Computed values

RbK5Br6 (C2/m); PBE+D3(BJ); average volume per atom 36.2 Å3/atom
Li2Cd2NP (R3m); PET-OMat-S (machine-learned potential); average volume per atom 16.1 Å3/atom
Co3Pd2Ni3 (Pm), +1% (001) biaxial strain; GGA-PBE; average volume per atom 12.3 Å3/atom
Sm2NiAlO6 (P4/mmm), under an applied pressure of 4.5 GPa; GGA-PBE; average volume per atom 10.5 Å3/atom
CsCl-type CuSc; GGA-PBEsol; average volume per atom 16.4 Å3/atom [lab value: volume = 17.26 Å³/atom (diffraction)]
KLaSn2O6 (P4/mmm), under an applied pressure of 5 GPa; MACE-MPA-0 (machine-learned potential); average volume per atom 13.4 Å3/atom
Zn2PBr (R-3m); r2SCAN meta-GGA; average volume per atom 19.2 Å3/atom
Co2FeAl (Cmmm), Cmmm atomic arrangement with 67% mixed pairs; PET-OMat-S (machine-learned potential); average volume per atom 11.6 Å3/atom
Sn3P4 (P63/m); GGA-PBE; average volume per atom 30.2 Å3/atom
HfMo2N3 (P-6m2), +1.5% (10-10) biaxial strain; GGA-PBE; average volume per atom 10.9 Å3/atom
Hf2Zr2NbN5 (I4/mmm), -1% (110) biaxial strain; PET-OMat-S (machine-learned potential); average volume per atom 11.6 Å3/atom
marcasite-type OsP2 (Pnnm); MACE-MPA-0 (machine-learned potential); average volume per atom 14.8 Å3/atom [lab value: volume = 14.45 Å³/atom (120 K, diffraction)]